Simulation summary

TaNbW<sub>2</sub>S<sub>5</sub>O<sub>3</sub> in Cm was studied in PBEsol, where its atomic volume equals 15.8 Å³/atom.
Within PBE, substitutional N on the O site (N<sub>O</sub>) (site 3 of 4) in LiScBi<sub>2</sub>O<sub>7</sub> in C2 (7.14% N doping) is found to have a unit-cell parameter a of 7.274 Å, a b-axis lattice constant of 8.002 Å, a c of 5.455 Å, an average distance from the dopant site to its 2 nearest neighbors of 2.214 Å and a relative variation of the volume per atom of 1.148 %.
The (11-20) surface of CdPb in P-6m2 (5.1 Å film) was studied in PW91, where its vacuum work function equals 3.61 eV.
ZrTi3Ge4Si4 in C222 was studied in r2SCAN, where its near-Fermi-level density of states (DOS, window half-width ≈ 0.4 eV) equals 0.328 states/eV per atom and its energy relative to the composition-weighted average of TiGeSi and ZrGeSi in their F222 forms equals 16.77 meV/atom.
a ScGaAlN<sub>3</sub>(0 1 0) slab in Imm2 (d<sub>slab</sub> = 4.3 Å) was studied in RPBE, where its electron affinity equals 2.26 eV.
Within PBE, a W<sub>2</sub>MoGe<sub>3</sub>Si<sub>3</sub>(0 1 0) slab in Cm (d<sub>slab</sub> = 4.6 Å) is found to have a near-Fermi-level density of states (DOS, window half-width ≈ 0.2 eV) of 0.611 states/eV per atom.
Within LDA, substitutional Fe on the Co site (Fe<sub>Co</sub>) (site 2 of 2) in Co<sub>3</sub>Ni<sub>2</sub>Si<sub>10</sub> in C2/m (site fraction 1/6) is found to have a near-Fermi-level density of states (DOS, window half-width ≈ 0.4 eV) of 0.268 states/eV per atom.
Within optB88-vdW, a PtCu<sub>3</sub>(1 1 1) slab in Pm-3m (d<sub>slab</sub> = 10.8 Å) is found to have a near-Fermi-level density of states (DOS, window half-width ≈ 0.2 eV) of 0.365 states/eV per atom.
Within optB88-vdW, TaVWN3 in P-6 is found to have a compression modulus of 290 GPa.
Within HSE06, an In<sub>2</sub>GaPAs<sub>2</sub>(11-20) slab in P3m1 (d<sub>slab</sub> = 4.2 Å) is found to have a computed band gap of 2.31 eV.
Within PBE, a Fe<sub>5</sub>PtNi<sub>4</sub>(1 1 0) slab in Pmmm (d<sub>slab</sub> = 4.2 Å) is found to have a surface energy σ of 1.98 J/m^2.
Within PBE, a PbCdTe<sub>2</sub>(11-20) slab in R-3m (d<sub>slab</sub> = 6.6 Å) (remark: doubtful: the gap is so narrow that the bands may be crossed or inverted) is found to have a computed band gap of 0.10 eV.
A neutral Si monovacancy (V<sub>Si</sub>) (site 6 of 14) in GeSi<sub>14</sub>C in P3m1 (48-site supercell) was studied in r2SCAN, where its near-Fermi-level density of states (DOS, window half-width ≈ 0.4 eV) equals 0.130 states/eV per atom.
Within revPBE, a CuPt-ordered In<sub>2</sub>PAs(11-20) slab in R3m (d<sub>slab</sub> = 8.4 Å) is found to have an electron affinity of 3.76 eV.
Within HSE06@PBE, a ZnTe(1 1 0) slab in F-43m (d<sub>slab</sub> = 6.6 Å) is found to have an ionization potential of 5.77 eV. Experimentally, the (110) surface of ZnTe (F-43m) has an ionisation energy of 5.76 eV ((110) face).
CuAg<sub>3</sub>Br<sub>4</sub> in P-43m was studied in PET-MAD-S 1.6 (machine-learned potential), where its G<sub>VRH</sub> equals 3.45 GPa, its aggregate Young's modulus Y (VRH) equals 10.01 GPa, its maximum phonon frequency at Γ (simulation cell) equals 154.5 cm^-1, its energy relative to the composition-weighted average of AgBr and CuBr in their F-43m forms equals 0.244 meV/atom, its VRH Poisson's ratio equals 0.453 and its longitudinal acoustic velocity (polycrystalline average) equals 2.771 km s⁻¹.